Calculated properties

Within DFT-PBE, WMoN2 (space group P-3m1) (+0.8% biaxial strain in the (0001) plane) is found to have a lattice constant a of 2.882 Å, a lattice parameter c of 5.716 Å, a density of 12.43 g/cm³, a mean nearest-neighbor separation of 2.190 Å, a distance from molybdenum to the closest atom in its first coordination shell of 2.200 Å and a longest Mo bond length in the first coordination shell of 2.200 Å. vacancy-ordered double perovskite PtCs2I6 ((111)-plane biaxial strain: +0.8%) was studied in DFT (r2SCAN), where its lattice constant a equals 11.61 Å, its density equals 5.186 g/cm³, its mean nearest-neighbor separation equals 3.010 Å, its distance from cesium to the closest atom in its first coordination shell equals 4.089 Å, its longest Cs bond length in the first coordination shell equals 4.127 Å and its relative change in the (111) interplanar spacing equals -0.429 %. Measurements on unstrained PtCs2I6 (Fm-3m) find a = 11.37 Å (powder). AlAg2Co (space group P3m1, #156) (uniaxial [11-20] strain of -0.75%) was studied in DFT-PBEsol, where its lattice constant a equals 2.804 Å, its lattice parameter c equals 8.583 Å, its density equals 8.616 g/cm³, its mean nearest-neighbor separation equals 2.563 Å, its distance from aluminum to the closest atom in its first coordination shell equals 2.404 Å and its longest Al bond length in the first coordination shell equals 2.406 Å. Within DFT-PBEsol, AlNi4As3 (space group P-6m2, #187) (uniaxial [0001] strain of -1.5%) is found to have a lattice constant a of 3.628 Å, a lattice parameter c of 9.602 Å, a density of 7.380 g/cm³, a mean nearest-neighbor separation of 2.379 Å, a distance from nickel to the closest atom in its first coordination shell of 2.356 Å and a longest Ni bond length in the first coordination shell of 2.468 Å. Within DFT-PBE, GaAlO3 (space group R3c) is found to have a lattice constant a of 4.937 Å, a lattice parameter c of 13.34 Å, a density of 5.120 g/cm³ and a mean nearest-neighbor separation of 1.901 Å. Within DFT-PBE, Cr2SrAs2 (space group I4/mmm, #139) (uniaxial [001] strain of +2.4%) is found to have a lattice constant a of 3.894 Å, a lattice parameter c of 13.42 Å, a density of 5.575 g/cm³, a mean nearest-neighbor separation of 2.652 Å, a distance from chromium to the closest atom in its first coordination shell of 2.493 Å and a longest Cr bond length in the first coordination shell of 2.753 Å. When unstrained Cr2SrAs2 (I4/mmm) is measured, a = 3.918, c = 13.05 Å. Within DFT (r2SCAN), CaF2-type CoSi2 ((111)-plane biaxial strain: -1%) is found to have a lattice constant a of 5.292 Å, a density of 5.159 g/cm³, a mean nearest-neighbor separation of 2.288 Å, a distance from cobalt to the closest atom in its first coordination shell of 2.288 Å, a longest Co bond length in the first coordination shell of 2.302 Å and a relative change in the (111) interplanar spacing of 0.805 %. Experimentally, unstrained CoSi2 (cubic, Fm-3m) has a density of 4.95 g/cm³. Experimentally, unstrained CoSi2 (fluorite, Fm-3m) has a = 5.36 Å (298 K). Within DFT-PBE, LiNaSO (space group P3m1, #156) is found to have a lattice constant a of 4.051 Å, a lattice parameter c of 9.643 Å, a density of 1.890 g/cm³ and a mean nearest-neighbor separation of 2.034 Å. Within DFT-PBE, Rb2Sn2Cl3I3 (space group Pmmm) (at 0.5 GPa) is found to have a lattice constant a of 5.482 Å, a lattice parameter b of 5.989 Å, a lattice parameter c of 12.54 Å, a density of 3.614 g/cm³, a mean nearest-neighbor separation of 3.102 Å and a distance from rubidium to the closest atom in its first coordination shell of 3.932 Å. Ga3FeY (space group P4/mmm, #123) was studied in DFT-PBE, where its lattice constant a equals 6.373 Å and its lattice parameter c equals 6.342 Å. FeSb2 (space group I4/mcm) was studied in DFT-PBEsol, where its lattice constant a equals 6.282 Å, its lattice parameter c equals 5.666 Å, its density equals 8.892 g/cm³, its mean nearest-neighbor separation equals 2.739 Å, its distance from antimony to the closest atom in its first coordination shell equals 2.739 Å and its longest Sb bond length in the first coordination shell equals 3.514 Å. Measurements on FeSb2 (loellingite, Pnnm) find a density of 8.16 g/cm³ (298 K). Within DFT-PBEsol, AlTc2 (space group I4/mmm, #139) (uniaxial [001] strain of -2.25%) is found to have a lattice constant a of 2.976 Å, a lattice parameter c of 9.256 Å, a density of 9.024 g/cm³, a mean nearest-neighbor separation of 2.595 Å, a distance from technetium to the closest atom in its first coordination shell of 2.581 Å and a longest Tc bond length in the first coordination shell of 3.134 Å. Experimentally, unstrained AlTc2 (I4/mmm) has a density of 8.895 g/cm³ (X-ray). Experimentally, unstrained AlTc2 (MoSi2 type, I4/mmm) has a = 2.98, c = 9.5 Å. Within PBE+D3(BJ), ordered W0.5Mo0.5SeTe (space group P3m1, #156) is found to have a lattice constant a of 3.387 Å, a lattice parameter c of 13.26 Å, a density of 8.737 g/cm³, a mean nearest-neighbor separation of 2.599 Å, a distance from tellurium to the closest atom in its first coordination shell of 2.708 Å and a longest Te bond length in the first coordination shell of 2.715 Å. ScNi6AsP3 (space group P-6m2) was studied in DFT-PBE, where its lattice constant a equals 6.706 Å, its lattice parameter c equals 3.551 Å, its density equals 6.784 g/cm³, its mean nearest-neighbor separation equals 2.325 Å, its distance from nickel to the closest atom in its first coordination shell equals 2.198 Å and its longest Ni bond length in the first coordination shell equals 2.771 Å. Within DFT-PBE, K2ZnZrO4 (space group F-43m) is found to have a lattice constant a of 8.966 Å, a density of 2.753 g/cm³ and a mean nearest-neighbor separation of 2.381 Å. Within DFT-PBEsol, MoZrN2 (space group P-6m2, #187) is found to have a lattice constant a of 2.976 Å, a lattice parameter c of 5.571 Å, a density of 8.362 g/cm³, a mean nearest-neighbor separation of 2.176 Å, a distance from molybdenum to the closest atom in its first coordination shell of 2.139 Å and a longest Mo bond length in the first coordination shell of 2.139 Å. A nanosheet of CoTe2 was studied in DFT-PBEsol, where its lattice constant a equals 3.561 Å, its mean nearest-neighbor separation equals 2.513 Å and its vertical distance between the top and bottom atoms equals 2.889 Å. Within DFT-PBE, Ag2Pd (space group Immm, #71) (under an applied pressure of 6 GPa) is found to have a lattice constant a of 2.857 Å, a lattice parameter b of 3.975 Å, a lattice parameter c of 8.506 Å, a density of 11.08 g/cm³, a mean nearest-neighbor separation of 2.816 Å and a distance from silver to the closest atom in its first coordination shell of 2.813 Å. Ge2As2Te5 (space group P-3m1) (at 6 GPa) was studied in rev-vdW-DF2, where its lattice constant a equals 4.036 Å, its lattice parameter c equals 15.91 Å, its density equals 6.906 g/cm³, its mean nearest-neighbor separation equals 2.846 Å, its distance from arsenic to the closest atom in its first coordination shell equals 2.810 Å and its longest As bond length in the first coordination shell equals 2.943 Å. In experiments on Ge2As2Te5 (trigonal, P-3m1) at ambient pressure, a = 4.084, c = 17.01 Å and the density is 6.3 g/cm³ (X-ray density). Cr7PrTbP4 (space group Pmn21, #31) was studied in DFT-PBE, where its lattice constant a equals 3.854 Å, its lattice parameter b equals 9.465 Å and its lattice parameter c equals 10.66 Å. Within DFT-PBE, Bi2InAg (space group Immm, #71) ((001)-plane biaxial strain: +1%) is found to have a lattice constant a of 3.576 Å, a lattice parameter b of 4.725 Å, a lattice parameter c of 13.68 Å, a density of 9.206 g/cm³, a mean nearest-neighbor separation of 3.023 Å and a distance from bismuth to the closest atom in its first coordination shell of 3.083 Å. TaNbRu2Co2 (space group Imm2) (-0.5% uniaxial strain along [010]) was studied in DFT (r2SCAN), where its lattice constant a equals 4.815 Å, its lattice parameter b equals 4.982 Å, its lattice parameter c equals 6.944 Å, its density equals 11.84 g/cm³, its mean nearest-neighbor separation equals 2.562 Å and its distance from tantalum to the closest atom in its first coordination shell equals 2.827 Å. Within DFT (r2SCAN), Pb3GeTe4 (space group P4/mmm) is found to have a lattice constant a of 4.535 Å, a lattice parameter c of 12.84 Å, a density of 7.574 g/cm³ and a mean nearest-neighbor separation of 3.135 Å. Within r²SCAN+D3(BJ), Mo3TaS8 (space group Pmm2, #25) (uniaxial [001] strain of -1.6%) is found to have a lattice constant a of 3.227 Å, a lattice parameter b of 12.22 Å, a lattice parameter c of 5.480 Å, a density of 5.571 g/cm³, a mean nearest-neighbor separation of 2.402 Å and a distance from tantalum to the closest atom in its first coordination shell of 2.430 Å. Mo2WTaSe8 (space group Pmm2, #25) was studied in PBE+D3(BJ), where its lattice constant a equals 3.317 Å, its lattice parameter b equals 12.63 Å, its lattice parameter c equals 5.754 Å, its density equals 8.187 g/cm³, its mean nearest-neighbor separation equals 2.542 Å and its distance from tungsten to the closest atom in its first coordination shell equals 2.537 Å. β-Si3N4 (under an applied pressure of 3 GPa) was studied in DFT-PBEsol, where its lattice constant a equals 7.595 Å, its lattice parameter c equals 2.900 Å, its density equals 3.215 g/cm³, its mean nearest-neighbor separation equals 1.730 Å, its distance from silicon to the closest atom in its first coordination shell equals 1.727 Å and its longest Si bond length in the first coordination shell equals 1.735 Å. Experimentally, Si3N4 (β, P63/m) at ambient pressure has a = 7.59, c = 2.9 Å and a density of 3.1 g/cm³ (ceramic, hot-pressed). Ta2O5 (space group I4/mmm, #139) (under an applied pressure of 1.5 GPa) was studied in DFT-PBE, where its lattice constant a equals 5.286 Å, its lattice parameter c equals 9.562 Å, its density equals 5.493 g/cm³, its mean nearest-neighbor separation equals 1.916 Å, its distance from tantalum to the closest atom in its first coordination shell equals 1.892 Å and its longest Ta bond length in the first coordination shell equals 1.934 Å. In the lab, Ta2O5 (phase not stated) at ambient pressure shows a density of 8.2 g/cm³ (given as specific gravity). Within DFT-PBEsol, InGaAlAs3 (space group Imm2) is found to have a lattice constant a of 4.098 Å, a lattice parameter b of 4.106 Å, a lattice parameter c of 17.47 Å, a density of 4.930 g/cm³ and a mean nearest-neighbor separation of 2.491 Å. LaTiNO2 (space group Imma) was studied in DFT-PBEsol, where its lattice constant a equals 5.486 Å, its lattice parameter b equals 7.908 Å, its lattice parameter c equals 5.555 Å, its density equals 6.416 g/cm³, its mean nearest-neighbor separation equals 2.069 Å and its shortest distance between titanium and a neighbouring atom equals 1.972 Å. Within DFT-PBEsol, In3GaP4 (space group P-43m) is found to have a lattice constant a of 5.767 Å, a density of 4.659 g/cm³, a mean nearest-neighbor separation of 2.443 Å, a distance from gallium to the closest atom in its first coordination shell of 2.387 Å and a longest Ga bond length in the first coordination shell of 2.387 Å. InAuTe2 (space group R3m, #160) was studied in DFT-PBE, where its lattice constant a equals 4.627 Å, its lattice parameter c equals 22.50 Å, its density equals 6.769 g/cm³ and its mean nearest-neighbor separation equals 2.788 Å. Within DFT-PBE, FeNiO2 (space group P4/mmm) (-2.25% biaxial strain in the (001) plane) is found to have a lattice constant a of 2.981 Å, a lattice parameter c of 4.353 Å, a density of 6.289 g/cm³, a mean nearest-neighbor separation of 2.108 Å, a distance from iron to the closest atom in its first coordination shell of 2.108 Å and a longest Fe bond length in the first coordination shell of 2.177 Å.